First-principles data

DFT-PBEsol gives Hf5Al2C3 in R-3m (remark: doubtful) a density of electronic states g(E) within roughly 0.2 eV on either side of the Fermi level of 0.244 states/eV per atom.

DFT-PBEsol gives Hg2SSe in Cm (under biaxial strain of +2.4% in the (001) plane) a volume per atom of 28 Å³ per atom.

DFT-PBE gives LiFe6Ge3Si in R3m (ε_[0001] = -2.4%, uniaxial) a cell length a of 5.016 Å, a c-axis length of 18.88 Å, a theoretical density of 7.120 g/cm³, a mean NN distance of 2.411 Å, a shortest Li–neighbor distance in the first coordination shell of 2.395 Å and a longest Li bond length in the first coordination shell of 2.397 Å.

PET-OMat-S+D3(BJ) (machine-learned potential) gives zinc blende indium phosphide (+2.4% [001] uniaxial strain, lateral dimensions fixed) (remark: without LO-TO splitting) a highest-frequency Γ mode without LO–TO splitting of 289 1/cm. Experimentally, InP (F-43m) has a highest zone-centre phonon of 304 cm⁻¹ (at room temperature, by Raman scattering, on a single crystal).

EAM (force field) predicts that CsCl-type AlNi (under biaxial strain of +4.5% in the (111) plane) has a volume per atom of 12 Å³ per atom. As measured, unstrained AlNi (Pm-3m) has a volume of 11.96 Å³/atom (diffraction).

DFT-PBE predicts that CoNiCu2 in Pmm2 (ε_[100] = +2%, uniaxial) (remark: doubtful) has a σ (uniaxial, tension positive) of 3.024 GPa.

GFN1-xTB (tight binding) predicts that GeSi2N4 in Cc (ε_[001] = -2%, uniaxial) has an E(ε) − E(0) of 4.002 meV per atom and a σ (uniaxial, tension positive) of -5.913 GPa.

SevenNet-0 (machine-learned potential) predicts that Hf2NbC3 in P-3m1 has an E_form of -0.9 eV atom⁻¹.

PBE+D3(BJ) gives W2Mo2S3Se5 in P3m1 (under biaxial strain of -3% in the (0001) plane) a volume per atom of 18 Å³ per atom.

DFT-PBE gives Ta2O5 (tantalum pentoxide) in Pmm2 ((100) plane strained biaxially by +3%, remaining dimensions unchanged) a mean NN distance of 1.945 Å, a shortest O–neighbor distance in the first coordination shell of 1.905 Å and a longest O bond length in the first coordination shell of 2.430 Å.

PBEsol0 predicts that Tl2SnCl6 (thallium hexachlorostannate) in Fm-3m (under biaxial strain of -3.6% in the (001) plane) has a calculated energy band gap of 4.1 eV.

r2SCAN+SOC predicts that a sheet of Zr2S2SeTe (+3% biaxial strain in its plane) (remark: doubtful) has an EA of 5.0 eV.

DFT-PBEsol gives a sheet of CuO (cupric oxide) (keeping the SnO lattice) a work function of 4.8 eV.

mBJ gives PbCu2O2 in I4_1/amd an electron effective mass m* of 0.41 mₑ.

DFT-PBEsol gives Cr2Ni3Zn in P4/mmm a volume per atom of 11 Å³ per atom.

DFT-PBEsol predicts that Ge3Si in P3m1 (+4.5% shear strain between [0001] and [11-20]) has an E(ε) − E(0) of 5.520 meV per atom and a shearing stress of 1.803 GPa.